| Crystal | Symmetry | Case | Theory | Result | observed |
|---|---|---|---|---|---|
| YNi4Mn3O12 | Im-3 | - | DFT-r2SCAN | formation energy from the elements -1.80 eV/atom | - |
| pentascandium octachloride (Sc5Cl8) | C2/m | - | DFT-r2SCAN | formation energy from the elements -2.06 eV/atom | - |
| ordered Cs0.4Li0.6I | Immm | - | r2SCAN+rVV10 | volume per atom 39.4 A^3/atom | - |
| ThGeTe4 | Cmc21 | - | r2SCAN+rVV10 | formation energy from the elements -0.75 eV/atom | - |
| Ba3BeMn2O6 | C2 | - | DFT-r2SCAN | maximum magnetic moment on an individual atom 3.63 μ_B; saturation magnetization 0.00 T; lowest energy among non-FM spin configurations, referenced to FM -81 meV per magnetic atom | - |
| Ni6CoO7 | R3m | - | r2SCAN+U | formation energy from the elements -1.18 eV/atom | - |
| chromium dichloride (CrCl2) | Pnnm | - | r2SCAN+rVV10 | volume per atom 22.1 A^3/atom | volume 23.00 Å³/atom (diffraction) |
| NiAlF6 | R-3 | - | r2SCAN+U | formation energy from the elements -2.83 eV/atom | - |
| CsAcTe2 | R-3m | - | DFT-PBE | magnetic moment 0.00 μB per atom | - |
| Cm2Au2In | P4/mbm | - | DFT-r2SCAN | formation energy from the elements -0.78 eV/atom | - |
| CsLa2I5 | P4/mbm | - | HSE06+D3 | formation energy from the elements -1.63 eV/atom | - |
| Zr7Ta3Fe2Al8 | Cm | - | the learned potential PET-OMATPES, at its own relaxed structure and not DFT's | MLIP-relaxed volume 17.73 A^3/atom; MLIP formation energy (MLIP-relaxed structures) -0.380 eV/atom; ΔE_MLIP vs. competing phases (all phases MLIP-relaxed) 60 meV atom⁻¹ | - |
| LiMnTe2 | I-42d | - | DFT-r2SCAN | magnetic moment 1.00 μB per atom | - |
| K4RuO4 | I4/m | - | DFT-r2SCAN | formation energy from the elements -1.42 eV/atom | - |
| Ca2In | Pnma | - | DFT-r2SCAN | volume per atom 32.1 A^3/atom | volume 32.53 Å³/atom (diffraction) |
| Rb2Tl2Al3F13 | P2/m | - | r2SCAN+rVV10 | crystallographic density D_x 4.80 g cm⁻³; cohesion energy 4.83 eV/atom | - |
| Cs3Rb2Au5 | C2/m | - | DFT-PBE | volume per atom 60.2 A^3/atom | - |
| lithium hexafluorobismuthate (LiBiF6) | R-3 | - | r2SCAN+rVV10 | crystallographic density D_x 5.45 g cm⁻³; energy relative to competing phases -107 meV atom⁻¹; cohesion energy 3.58 eV/atom | - |
| rubidium fluoroborate (RbBF4) | I-4 | - | DFT-HSE06 | magnetic moment 0.00 μB per atom | - |
| K2CrReO6 | Fm-3m | - | DFT-HSE06 | crystallographic density D_x 5.92 g cm⁻³ | - |
| Tl2PS3 | P-1 | treated as non-magnetic | r2SCAN+rVV10 | formation energy from the elements -0.49 eV/atom | - |
| potassium hexafluorochromate(IV) (K2CrF6) | I4/mmm | - | r2SCAN+rVV10 | CBM spin splitting 1.34 eV | - |
| Bi2AsS2 | C2/m | - | vdW-DF-cx | formation energy from the elements -0.27 eV/atom | - |
| PrPd3O4 | Pm-3n | - | DFT-PBE | volume per atom 13.1 A^3/atom | - |